Simulation summary

rock-salt MgSe, 3 GPa by PBE0 -> calculated band gap 3.45 eV [experimental value: MgSe (zinc blende, F-43m) at ambient pressure: band gap 4.05 eV (300 K)]
Pb2SnSSe2 (P-3m1), -2% biaxial strain in the (10-10) plane by r²SCAN -> calculated band gap 0.00 eV
Al₄SbN₃ (Cm) by r2SCAN+D3(BJ)+SOC -> calculated band gap 0.00 eV
Ca₂FeN₂ (C2/m) by r2SCAN+SOC (remark: not the ground state) -> calculated band gap 0.00 eV
hexagonal Mg₃BN₃, (0001) biaxial strain, ε = -0.75% by HSE06 -> calculated band gap 2.68 eV
Lu₇InO₁₂ (Pm) by HSE06 -> calculated band gap 4.00 eV
Na2TlGaSe6 (Cm) by optB88-vdW (remark: doubtful: the gap is so narrow that the bands may be crossed or inverted) -> calculated band gap 0.09 eV
CaPdSb2O6 (R3) by HISS -> calculated band gap 2.70 eV
Ga₄NP₂As (P4̄m2) by LAK -> calculated band gap 0.92 eV
Rh2AgCu3 (P4/mmm), on the lattice of Rh2AgZn3 by SOGGA11 -> calculated band gap 0.00 eV
FePt (Fddd) by HSE06 -> calculated band gap 0.00 eV [experimental value: FePt (P4/mmm): band gap 0 eV (metallic, no gap)]
Ti₂NbCoIr₂Al₆ (Amm2) by HISS -> calculated band gap 0.00 eV
Cu₆S₂Se (I4/mmm) by PBEsol+U -> calculated band gap 0.00 eV
IrCoSi2 (Pmn21), on the lattice of IrPdSi2 by SCAN -> calculated band gap 0.00 eV
NbCrN (P4/nmm), sheared by +4.5% between the [100] and [001] axes by HSE06 -> calculated band gap 0.00 eV
V₂Ru₃Zn (P4/mmm) by r²SCAN -> calculated band gap 0.00 eV
Pb₄SSe₂Te (R3m) by HSE06 -> calculated band gap 1.20 eV
ordered Hf₀.₇₅Zr₀.₂₅H₂ (I4/mmm) by LAK -> calculated band gap 0.00 eV
LaSeF (P6̄m2) by HSE06 -> calculated band gap 2.16 eV [experimental value: LaSeF (P4/nmm): band gap 2.3 eV (powder, diffuse reflectance)]
BaCaMo₂O₈ (I4̄) by MS-PBEl -> calculated band gap 3.95 eV
Hf4S5Te3 (Pm), +1.6% uniaxial strain along [100] by HISS+SOC (remark: doubtful) -> calculated band gap 0.46 eV
Ga2TeSSe (Cc) by r²SCAN -> calculated band gap 2.03 eV
CsMg4P3 (P4/mmm) by LDA -> calculated band gap 1.23 eV
InGaN2 (R-3m), at 3 GPa by HSE06 -> calculated band gap 1.79 eV [experimental value: In0.5Ga0.5N (alloy, wurtzite, P63mc): band gap 1.75 eV (film, 295 K, optical absorption)]
AgAlSe₂ (P4₂/m) by r2SCAN0 -> calculated band gap 4.41 eV [experimental value: AgAlSe2 (chalcopyrite, I-42d): band gap 2.55 eV]
D03 Fe₃Ga, 4 GPa by PBEsol -> calculated band gap 0.00 eV
SrGa2O4 (Fd-3m), on the lattice of SrSc2O4 by HSE06 -> calculated band gap 2.98 eV [experimental value: unstrained SrGa2O4 (phase not stated): optical gap 4.7 eV (optical absorption)]
ZnTe (R3m) by HSE06 -> calculated band gap 2.27 eV [experimental value: ZnTe (F-43m): band gap 2.39 eV (2 K)]
W6GeSi (Pm-3) by PBEsol -> calculated band gap 0.00 eV
CsVOBrCl₃ (P1), (100) biaxial strain, ε = +2% by N12-SX -> calculated band gap 2.25 eV
Li₂ScMnSe₄ (P2/m) by PBEsol -> calculated band gap 0.00 eV
ScGa2Al2N5 (R3m), -0.5% biaxial strain in the (0001) plane by evGW0@r2SCAN -> calculated band gap 3.98 eV